DFT results

In2CuAgTe4 (space group I-4), under 1 GPa pressure
functional: HSE06 hybrid DFT
calculated minimum direct band gap: 1.050 eV

AlInSe2 (space group Pnma)
functional: HSE12
calculated minimum direct band gap: 1.786 eV

AsCl2Br (space group P1)
functional: r²SCAN+D3(BJ)
calculated minimum direct band gap: 3.056 eV

PbSnGe3Si3 (space group Pm), (001)-plane biaxial strain: +0.8%
functional: PBEsol0
calculated minimum direct band gap: 0.932 eV
ΔE vs. the undeformed cell: 1.967 meV atom⁻¹
average in-plane stress (tensile positive): 1.582 GPa

Sr2GeSe4 (space group Ama2)
functional: HSE06 hybrid DFT
calculated minimum direct band gap: 2.780 eV
experiment: band gap 2.0 eV (optical)

NaScS2 (space group R-3m)
functional: MS-PBEl
calculated minimum direct band gap: 2.952 eV

wurtzite GaP (space group P63mc), +1.5% biaxial strain in the (10-10) plane
functional: DFT (PBEsol)
calculated minimum direct band gap: 1.256 eV
experiment: GaP (wurtzite, P63mc): band gap 2.13 eV (nanostructure, 4 K)

Hg2Mg2Se3Te (space group P3m1), ε_biax = +2% in the (0001) plane, all other strains zero
functional: GW (G0W0 from HSE06)
calculated minimum direct band gap: 0.961 eV

Al5N2P3 (space group Imm2)
functional: evGW0@r²SCAN
calculated minimum direct band gap: 1.213 eV

GaIn2ScN4 (space group Pmm2)
functional: MS-PBEl
remark: doubtful: the gap is so narrow that the bands may be crossed or inverted
calculated minimum direct band gap: 0.395 eV

magnesium metasilicate post-perovskite, sheared by +2.25% between the [010] and [100] axes
functional: DFT (PBEsol)
calculated minimum direct band gap: 4.952 eV
experiment: unstrained MgSiO3 (enstatite, Pbca): band gap 8.8 eV (300 K, normal-incidence specular reflectance)

BiSc3SeTe5 (space group Cm)
functional: r²SCAN+SOC
calculated minimum direct band gap: 0.758 eV

KRb3I4 (space group Cmmm)
functional: r²SCANh
calculated minimum direct band gap: 5.001 eV

chalcopyrite AIS (space group I-42d)
functional: r²SCAN+D3(BJ)
calculated minimum direct band gap: 0.810 eV
experiment: band gap 1.9 eV (chalcopyrite, 298 K, low-temperature form)

VKOBr3Cl (space group P1)
functional: DSH
calculated minimum direct band gap: 3.594 eV

Sc2AsPO6 (space group R3m)
functional: DSH
calculated minimum direct band gap: 6.488 eV

PbLiNO (space group R3m)
functional: B1WC
calculated minimum direct band gap: 0.757 eV

GaCdSbSe (space group R3m)
functional: r2SCAN meta-GGA
calculated minimum direct band gap: 0.557 eV

BiAg3S4 (space group I-42m)
functional: HISS
remark: doubtful
calculated minimum direct band gap: 0.810 eV

2H-WTe2 (space group P63/mmc)
functional: GW (G0W0 from HSE06)
calculated minimum direct band gap: 1.403 eV

Ca3As2P (space group P-62m), +0.75% uniaxial strain parallel to [0001]
functional: HSE06 hybrid DFT
calculated minimum direct band gap: 1.659 eV
ΔE vs. the undeformed cell: 0.437 meV atom⁻¹
uniaxial stress (tension positive): 0.726 GPa

Be4Hg2S3Se3 (space group P3m1)
functional: PBEsol+D3
calculated minimum direct band gap: 0.952 eV

BaCaS2 (space group R-3m)
functional: r²SCANh
calculated minimum direct band gap: 3.556 eV

chalcopyrite CuBSe2, [110] axis strained by +3%, remaining dimensions unchanged
functional: mBJ
calculated minimum direct band gap: 1.953 eV